{"compound": "RbCuZrSe3", "space_group": "Cmcm", "system": "based on the r²SCAN-rVV10 crystal structure", "method": "G0W0 and the Wannier-Mott model, for the lowest exciton, which may be dark or indirect", "remark": "with the binding by the Wannier–Mott model", "theoretical optical band gap [eV]": 1.09, "measured": "band gap = 0.95 eV (diffuse reflectance)"}
{"compound": "LaCuOSe", "space_group": "P4/nmm", "system": "r²SCAN-relaxed geometry", "method": "G0W0 and the Wannier-Mott model, for the lowest exciton, which may be dark or indirect", "remark": "with the binding by the Wannier–Mott model", "theoretical optical band gap [eV]": 2.72, "measured": "band gap = 2.8 eV (ZrCuSiAs type)"}
{"compound": "IrS2", "space_group": "Pnma", "system": "r²SCAN-relaxed geometry", "method": "G0W0 and the Wannier-Mott model, for the lowest exciton, which may be dark or indirect", "remark": "estimated for the indirect exciton, with the direct one at 1.01 eV, and with the binding by the Wannier–Mott model", "theoretical optical band gap [eV]": 0.94, "measured": "optical gap = 0.9 eV (298 K)"}
{"compound": "BaHgS2", "space_group": "Pmc2_1", "system": "based on the r²SCAN-rVV10 crystal structure", "method": "G0W0 and the Wannier-Mott model, for the lowest exciton, which may be dark or indirect", "remark": "with the binding by the Wannier–Mott model", "theoretical optical band gap [eV]": 2.11}
{"compound": "2-MnP4", "space_group": "P-1", "system": "on the r2SCAN structure", "method": "G0W0 and the Wannier-Mott model, for the lowest exciton, which may be dark or indirect", "remark": "estimated for the indirect exciton, with the direct one at 0.86 eV, and with the binding by the Wannier–Mott model", "theoretical optical band gap [eV]": 0.75, "measured": "MnP4 (monoclinic 8-layer (8L), C2/c): band gap = 0.28 eV (single crystal, thermal gap, twice the resistivity activation energy, resistivity vs temperature)"}